{"compound": "monoclinic Co1 O6 Pb2 W1", "space_group": "C2/m, monoclinic", "method": "r2SCAN+U", "remark": "without LO-TO splitting", "highest zone-center phonon frequency [cm⁻¹]": 813}
{"compound": "monoclinic Ag2 O3 S1", "space_group": "P2₁/c, monoclinic", "method": "DFT (r2SCAN)", "remark": "without LO-TO splitting", "highest zone-center phonon frequency [cm⁻¹]": 1007}
{"compound": "tetragonal Cr1 O6 Sn1 Ti1", "space_group": "P4₂nm, tetragonal", "method": "r2SCAN+U", "remark": "has imaginary modes; without LO-TO splitting", "highest zone-center phonon frequency [cm⁻¹]": 792}
{"compound": "SrVSi2O6", "space_group": "C2/c", "method": "r2SCAN+U", "remark": "without LO-TO splitting", "highest zone-center phonon frequency [cm⁻¹]": 1046}
{"compound": "tetragonal Ag2 Ba1 S2", "space_group": "I4₁/amd, tetragonal", "method": "r2SCAN+rVV10", "remark": "without LO-TO splitting", "highest zone-center phonon frequency [cm⁻¹]": 337}
{"compound": "trigonal O6 Sr1 Te1 Ti1", "space_group": "P3̄1c, trigonal", "method": "DFT (r2SCAN)", "remark": "without LO-TO splitting", "highest zone-center phonon frequency [cm⁻¹]": 712}
{"compound": "BN", "space_group": "Fmm2", "lab value": "BN (hexagonal, AA' stacking, P63/mmc): highest zone-centre phonon = 1367 cm⁻¹ (infrared spectroscopy)", "method": "r2SCAN+rVV10", "remark": "without LO-TO splitting", "highest zone-center phonon frequency [cm⁻¹]": 1372}
{"compound": "rhombohedral Ba4 La1 Mn3 O12", "space_group": "R3̄m, rhombohedral", "method": "r2SCAN+U", "remark": "without LO-TO splitting", "highest zone-center phonon frequency [cm⁻¹]": 742}
{"compound": "tetragonal B3 Fe5", "space_group": "I4/mcm, tetragonal", "method": "DFT (r2SCAN)", "remark": "without LO-TO splitting", "highest zone-center phonon frequency [cm⁻¹]": 716}
{"compound": "monoclinic Ag1 Bi1 Ca1 S3", "space_group": "P2₁/m, monoclinic", "method": "DFT (r2SCAN)", "remark": "without LO-TO splitting", "highest zone-center phonon frequency [cm⁻¹]": 271}
{"compound": "Ba2CaReO6", "space_group": "P-1", "method": "DFT (r2SCAN)", "remark": "has imaginary modes; without LO-TO splitting", "highest zone-center phonon frequency [cm⁻¹]": 810}
{"compound": "monoclinic Cs2 H4 O20 P6 U3", "space_group": "C2/m, monoclinic", "method": "r2SCAN+U", "remark": "has imaginary modes; without LO-TO splitting", "highest zone-center phonon frequency [cm⁻¹]": 2474}
{"compound": "monoclinic Al2 Mg3 N4", "space_group": "C2/c, monoclinic", "method": "DFT (r2SCAN)", "remark": "without LO-TO splitting", "highest zone-center phonon frequency [cm⁻¹]": 799}
{"compound": "monoclinic Ba2 Ga1 Ge1 N1", "space_group": "P2₁/m, monoclinic", "method": "r2SCAN+rVV10", "remark": "without LO-TO splitting", "highest zone-center phonon frequency [cm⁻¹]": 597}
{"compound": "BaMgO2", "space_group": "P3121", "method": "DFT (r2SCAN)", "remark": "without LO-TO splitting", "highest zone-center phonon frequency [cm⁻¹]": 637}
{"compound": "BaYbSi4N7", "space_group": "P63mc", "method": "DFT (r2SCAN)", "remark": "without LO-TO splitting", "highest zone-center phonon frequency [cm⁻¹]": 1037}
{"compound": "ZnRu2O6", "space_group": "P321", "method": "DFT (r2SCAN)", "remark": "without LO-TO splitting", "highest zone-center phonon frequency [cm⁻¹]": 712}
{"compound": "rhombohedral Al1 Cr3 S8 V1", "space_group": "R3m, rhombohedral", "method": "DFT (r2SCAN)", "remark": "without LO-TO splitting", "highest zone-center phonon frequency [cm⁻¹]": 438}
{"compound": "rhombohedral La2 O12 Se3", "space_group": "R3̄c, rhombohedral", "method": "DFT (r2SCAN)", "remark": "without LO-TO splitting", "highest zone-center phonon frequency [cm⁻¹]": 972}
{"compound": "triclinic BaNpO₄(OH)·H₂O", "space_group": "P1̄, triclinic", "method": "DFT (r2SCAN)", "remark": "without LO-TO splitting", "highest zone-center phonon frequency [cm⁻¹]": 3610}
{"compound": "HoAl3(BO3)4", "space_group": "R32", "method": "DFT (r2SCAN)", "remark": "without LO-TO splitting", "highest zone-center phonon frequency [cm⁻¹]": 1349}
{"compound": "orthorhombic Al1 As1 O4", "space_group": "Cmmm, orthorhombic", "method": "DFT (r2SCAN)", "remark": "without LO-TO splitting", "highest zone-center phonon frequency [cm⁻¹]": 855}
{"compound": "orthorhombic perovskite KNbO₃", "lab value": "highest zone-centre phonon = 602 cm⁻¹ (orthorhombic perovskite, ceramic, 300 K, Raman scattering)", "method": "DFT (r2SCAN)", "remark": "has imaginary modes; without LO-TO splitting", "highest zone-center phonon frequency [cm⁻¹]": 603}
{"compound": "hexagonal As2 Cu1 K5", "space_group": "P6₃/mmc, hexagonal", "method": "r2SCAN+rVV10", "remark": "has imaginary modes; without LO-TO splitting", "highest zone-center phonon frequency [cm⁻¹]": 287}